Calculated properties

Measurements on La2O3 (C-form, Ia-3) find an optical gap of 5.6 eV (film, onset of strong absorption, UV absorption edge). hexagonal lanthana (space group P-3m1) was studied in DFT-PBE, where its computed smallest direct gap equals 3.975 eV. Mg<sub>3</sub>Cd<sub>3</sub>S<sub>5</sub>Se (space group P3m1) (constrained to the Mg<sub>3</sub>Zn<sub>3</sub>S<sub>5</sub>Se lattice) was studied in revPBE, where its computed smallest direct gap equals 1.740 eV. Within DFT (LDA), cesium tetrabromomercurate(II) (space group P2<sub>1</sub>) (constrained to the Cs<sub>2</sub>HgI<sub>4</sub> lattice) is found to have a computed smallest direct gap of 2.620 eV. Within HSE06@PBE, BiSb3SeTe5 (space group Cm) (remark: doubtful: the gap is so narrow that the bands may be crossed or inverted) is found to have a computed smallest direct gap of 0.027 eV. In the lab, unstrained K2SiF6 (Fm-3m) shows an optical gap of 9.6 eV (powder, 7.3 K, exciton peak in synchrotron VUV luminescence excitation spectrum). Within HSE06@PBE, cubic K2SiF6 (space group Fm-3m) (+0.8% uniaxial strain along [001]) is found to have a computed smallest direct gap of 9.429 eV. ordered Ba<sub>0.5</sub>Sr<sub>0.5</sub>HfO<sub>3</sub> (space group Imm2) ([100], [010] shear strain component = +3.38%) was studied in HSE06@PBE, where its computed smallest direct gap equals 5.581 eV. marcasite-type ruthenium diarsenide was studied in WC, where its computed smallest direct gap equals 0.815 eV. In experiments on Si3N4 (Fd-3m), the band gap is 5.05 eV. beta-Si3N4 (space group P63/m) (started as P63) was studied in DFT-r2SCAN, where its computed smallest direct gap equals 5.188 eV. Experiment gives AlF3 (R-3c) a band gap of 11.0 eV (approximate value). rhombohedral aluminium fluoride was studied in GW (G0W0 from PBE), where its computed smallest direct gap equals 12.54 eV. Within DFT-PBEsol, Ge<sub>2</sub>Si (space group C2/m) ((001)-plane biaxial strain: +0.5%) is found to have a computed smallest direct gap of 0.911 eV. Within DFT-r2SCAN, TiSO5 (space group Pnma) (-1.6% biaxial strain in the (001) plane) is found to have a computed smallest direct gap of 2.602 eV. LuTaN<sub>2</sub>F<sub>2</sub> (space group P-4m2) was studied in HSE06@PBE, where its computed smallest direct gap equals 3.785 eV. Within DFT-HSE06, wurtzite Si<sub>0.5</sub>Ge<sub>0.5</sub> (space group P6<sub>3</sub>mc) is found to have a computed smallest direct gap of 1.127 eV. Within r2SCAN+rVV10, Hf2S3Se (space group P3m1) is found to have a computed smallest direct gap of 1.708 eV. Within DFT-PBEsol, ScSr<sub>2</sub>TaO<sub>6</sub> (space group Pmm2) is found to have a computed smallest direct gap of 1.461 eV. ScInGaN3 (space group Imm2) was studied in B3LYP, where its computed smallest direct gap equals 2.981 eV. CdZnSi2O6 (space group R3) was studied in DFT-PBE, where its computed smallest direct gap equals 2.879 eV. Within DFT-HSE06, ordered Ga<sub>0.5</sub>Al<sub>0.5</sub>P<sub>0.75</sub>Sb<sub>0.25</sub> (space group Pm) is found to have a computed smallest direct gap of 1.280 eV. Within HSE06+D3(BJ), Cs<sub>6</sub>OBr<sub>4</sub> (space group R-3c) is found to have a computed smallest direct gap of 2.849 eV. PbHgSeTe (space group P6<sub>3</sub>mc) ((0001) plane strained biaxially by +2.4%, remaining dimensions unchanged) was studied in DFT-HSE06, where its computed smallest direct gap equals 0.768 eV. Measurements on LiGaS2 (Pna21) find a band gap of 4.15 eV. lithium gallium sulfide (space group P-3m1) was studied in GW (G0W0 from PBE), where its computed smallest direct gap equals 3.126 eV. Within DFT-PBEsol, ordered Ge<sub>0.25</sub>Si<sub>0.75</sub>O<sub>2</sub> (space group P2/m) ([100] axis strained uniaxially by +3%) is found to have a computed smallest direct gap of 3.756 eV. Within DFT-PBEsol, La<sub>2</sub>ScAlO<sub>6</sub> (space group P4/mmm) is found to have a computed smallest direct gap of 2.820 eV. Cd2ZnS3 (space group I-4m2) (-1.5% biaxial strain in the (001) plane) was studied in DFT-r2SCAN, where its computed smallest direct gap equals 1.698 eV. SnGe3S2Se2 (space group Pm) (-1.2% uniaxial strain along [010]) was studied in DFT-PBE, where its computed smallest direct gap equals 1.081 eV. Within DFT-PBEsol, ordered Mg<sub>0.5</sub>Zn<sub>0.5</sub>SnO<sub>3</sub> (space group Pm) is found to have a computed smallest direct gap of 0.357 eV. When CsCl (Pm-3m) at ambient pressure is measured, the band gap is 8.3 eV. Within GW (G0W0 from PBE), β-cesium chloride (2 GPa) is found to have a computed smallest direct gap of 7.741 eV. ordered Zn<sub>0.5</sub>Cd<sub>0.5</sub>SnO<sub>3</sub> (space group R3) (+3.6% axial strain along [0001] at fixed cross-section) was studied in DFT-PBE, where its computed smallest direct gap equals 1.108 eV. AlBiO<sub>3</sub> (space group R-3) ((0001)-plane biaxial strain: -1.2%) was studied in PBEsol+D3(BJ), where its computed smallest direct gap equals 3.211 eV. Within PBE0, ordered Ge<sub>1.5</sub>Si<sub>1.5</sub>N<sub>4</sub> (space group P-6) is found to have a computed smallest direct gap of 5.189 eV. aluminium arsenate (space group I-4) ((001)-plane biaxial strain: -0.8%) was studied in HSE06@PBE, where its computed smallest direct gap equals 6.399 eV. PbCdSn<sub>2</sub>S<sub>4</sub> (space group C2/m) ((100)-plane biaxial strain: -1.5%) was studied in DFT-PBE, where its computed smallest direct gap equals 0.584 eV.